Experiment gives CsGaS2 (C2/c) a volume of 30.83 Å³/atom (diffraction). PET-OMAD-S (machine-learned potential) predicts that the cesium gallium sulfide CsGaS2 (I4/mcm) has a volume per atom of 26.8 A^3/atom.
CHGNet 0.3.0 (machine-learned potential) predicts that In5Ga2Sb3As4 (R3m) (-3.6% uniaxial strain along [0001]) has a volume per atom of 30.3 A^3/atom.
DFT (PBEsol) predicts that Y2PdTe (R3m) has a C13 of 57.47 GPa, a C33 of 115.7 GPa, a C44 of 44.26 GPa, a ħω_p (directional average) of 2.206 eV, a ħω_p,ab of 2.235 eV and a Drude plasma energy ħω_p along the c axis of 2.147 eV.
HSE06+D3(BJ) predicts that Ge2SSe3 (Cm) (under biaxial strain of -3.6% in the (001) plane) has a calculated band-gap energy of 1.65 eV.
Experimentally, unstrained ZrSe2 (P-3m1) has a smallest direct gap of 1.61 eV. optB88-vdW predicts that the zirconium selenide ZrSe2 (R-3m) (under biaxial strain of -0.75% in the (0001) plane) (remark: doubtful: the gap is so narrow that the bands may be crossed or inverted) has a calculated minimum direct band gap of 1.027 eV.
DFT (r2SCAN) gives the cesium rubidium thallium chloride CsRb2TlCl6 (R3) a unit cell dimension a of 8.030 Å, a unit-cell edge length c of 20.15 Å, a calculated density of 3.192 g/cm^3 and a mean nearest-neighbour distance of 2.823 Å.
DFT (r2SCAN) gives intermetallic SrNiAgGa (R3m) a density of states within about 0.2 eV of the Fermi energy of 0.528 states/eV per atom and a mean magnitude of the group velocity on the Fermi surface of 6.043 10⁵ m/s.
rVV10 gives BiSbTe3 (C2/m) a ΔHf of -0.16 eV atom⁻¹.
PET-OMAD-S (machine-learned potential) gives NbSi5C6 (P3m1) a C11 of 407.2 GPa, a C12 of 104.8 GPa, a C13 of 96.13 GPa, a C33 of 458.8 GPa and a C44 of -366.5 GPa.
PET-OMAD-S (machine-learned potential) gives the zirconium titanium nitride ZrTiN2 (P-6m2) a C44 of 114.8 GPa, a νH of 0.248, a longitudinal wave speed cL in a polycrystal of 7.986 km/s, a polycrystalline transverse sound velocity of 4.621 km/s and a ΘD (elastic) of 697.0 K.
MACE-MPA-0 (machine-learned potential) predicts that the scandium platinum arsenide ScPtAs (F-43m) (remark: without LO-TO splitting) has a highest optical phonon frequency at Γ of 203 cm-1.
DFT (PBEsol) gives intermetallic Nb5Ni (P4/mmm) a C33 of 278.5 GPa, a C44 of 26.32 GPa, a νH of 0.413, a longitudinal wave speed cL in a polycrystal of 5.177 km/s, a polycrystalline transverse sound velocity of 1.992 km/s and a ΘD (elastic) of 264.8 K.
DFT (PBEsol) predicts that intermetallic PdCuIn4 (P4/mmm) has a ΔHf of -0.23 eV atom⁻¹.
DD-RSH-CAM gives ScSbSe3 (P2_1/m) (+1% uniaxial strain parallel to [100]) a calculated band-gap energy of 1.20 eV.
TM gives AcKSe2 (R-3m) (on the lattice of AcTlSe2) a calculated band-gap energy of 2.45 eV.
hybrid DFT (HSE06) gives intermetallic Cs4Cu3Ag (Pmm2) a calculated band-gap energy of 0.00 eV.
DFT (PBEsol) gives TaGa (Cmcm) a volume per atom of 16.0 A^3/atom.
hybrid DFT (HSE06) gives phi-AgIn2 (I4/mcm) (-4.5% equibiaxial strain in (110), other strain components zero) a density of states within about 0.2 eV of the Fermi energy of 0.267 states/eV per atom, a ΔE vs. the undeformed cell of 40.06 meV atom⁻¹ and an average in-plane normal stress (+ tensile, − compressive) of -7.555 GPa.
DFT (PBEsol) predicts that TaNb3N4O4 (P1) has a highest Gamma-point phonon wavenumber of the calculated cell of 804.2 cm-1 and an E_mix (ref. TaNO and NbNO, both P21/c) of 0.097 meV atom⁻¹.
PET-OMat-S (machine-learned potential) predicts that the magnesium yttrium silver silicide MgYAg2Si2 (P-3m1) has a lowest zone-center optical phonon frequency (negative if imaginary) of 69.19 cm-1.
PET-MAD-S 1.6 (machine-learned potential) gives the magnesium selenide MgSe (P4_2/mnm) ([001], [110] shear strain component = +2.25%) a ΔE vs. the undeformed cell of 0.655 meV atom⁻¹ and a shear stress σs of 0.328 GPa.
HSE12s+SOC gives intermetallic WAl (P4/nmm) a density of states within about 0.2 eV of the Fermi energy of 0.368 states/eV per atom and a mean magnitude of the group velocity on the Fermi surface of 5.403 10⁵ m/s.
MACE-MPA-0 (machine-learned potential) predicts that MgPb2SnSeS3 (Pm) has a K0 of 41 GPa.
DFT (LDA) gives the potassium niobium oxide KNbO3 (Amm2) a calculated band-gap energy of 1.94 eV.
MACE-MPA-0 (machine-learned potential) predicts that the zinc mercury selenide ZnHg4Se5 (I-4) (remark: without LO-TO splitting) has a highest optical phonon frequency at Γ of 180 cm-1.
MACE-MPA-0 (machine-learned potential) predicts that intermetallic PdNi2Al (P4/mmm) (remark: without LO-TO splitting) has a highest optical phonon frequency at Γ of 271 cm-1.
DFT (PBEsol) gives V2Ir3Sn (P4/mmm) a density of states within about 0.2 eV of the Fermi energy of 0.892 states/eV per atom.
DFT (r2SCAN) gives SnSiGe2 (P-4m2) (under biaxial strain of -2.25% in the (001) plane) a volume per atom of 24.0 A^3/atom.
hybrid DFT (HSE06) gives the lanthanum platinum palladium phosphide La2PtPdP2 (P-6m2) (under biaxial strain of -2% in the (0001) plane) a volume per atom of 20.5 A^3/atom.
PBEsol+D3(BJ) gives Ba2STe (R-3m) a calculated minimum direct band gap of 1.968 eV.
DFT (PBEsol) gives Pb4GeS4Se (R3m) a lowest zone-center optical phonon frequency (negative if imaginary) of -26.96 cm-1.
ωB97X gives the indium gallium phosphide InGa5P6 (P31m) (same cell size and shape as InGa5As6) a calculated minimum direct band gap of 5.869 eV.